Simulation summary

- Ba3GeS5 [Pnma, orthorhombic]: PBE lattice constant a 12.153 Å, lattice constant b 9.608 Å, lattice constant c 8.738 Å; vs measured: a = 12.053, b = 9.55, c = 8.598 Å (296 K, diffraction, on the paper's own axes)
- CePt [Cmcm, orthorhombic]: PBEsol lattice constant a 3.796 Å, lattice constant b 10.933 Å, lattice constant c 4.339 Å; vs measured: a = 3.884, b = 10.845, c = 4.516 Å (diffraction, on the paper's own axes)
- Tl2TeBr6 [P4/mnc, tetragonal]: HSEsol lattice constant a 7.299 Å, lattice constant c 10.951 Å; vs measured: a = 7.468, c = 10.682 Å (diffraction)
- K2Mg(CO3)2 (potassium magnesium carbonate) [R-3m, rhombohedral]: r2SCAN+D3 lattice constant a 5.140 Å, lattice constant c 16.976 Å; vs measured: a = 5.155, c = 17.31 Å (298 K, synchrotron powder XRD)
- PrPt2 [Fd-3m, cubic]: HSE06 lattice constant a 7.771 Å; vs measured: a = 7.709 Å (diffraction)
- orthorhombic copper germanate [Pmma, orthorhombic]: r2SCAN0 lattice constant a 8.524 Å, lattice constant b 2.929 Å, lattice constant c 4.791 Å; vs measured: a = 4.81, b = 8.47, c = 2.941 Å (orthorhombic uniform (undistorted) phase, 300 K, Pbmm setting, diffraction, on the paper's own axes)
- B2 YRh: BEEF-vdW lattice constant a 3.448 Å; vs measured: a = 3.41 Å (CsCl type, 298 K)
- ilmenite-type cobalt(II) titanate: r2SCAN+U lattice constant a 5.080 Å, lattice constant c 13.897 Å; vs measured: a = 5.066, c = 13.918 Å (ilmenite type, 298 K, X-ray diffraction)
- Ru2VGe [Fm-3m, cubic]: PBE0 lattice constant a 5.967 Å
- C15 ErPt2: rVV10 lattice constant a 7.732 Å; vs measured: a = 7.575 Å (diffraction)
- marcasite-type ruthenium diantimonide [Pnnm, orthorhombic]: B3LYP lattice constant a 6.019 Å, lattice constant b 6.796 Å, lattice constant c 3.266 Å; vs measured: a = 5.951, b = 6.674, c = 3.179 Å (X-ray diffraction, on the paper's own axes)
- Pb5S2I6 [C2/m, monoclinic]: RPBE (remark: it relaxed far from the starting structure) lattice constant a 16.945 Å, lattice constant b 4.651 Å, lattice constant c 15.993 Å, cell angle β 101.17 degrees; vs measured: a = 14.338, b = 4.437, c = 14.552 Å (single crystal, single-crystal X-ray diffraction, on the paper's own axes)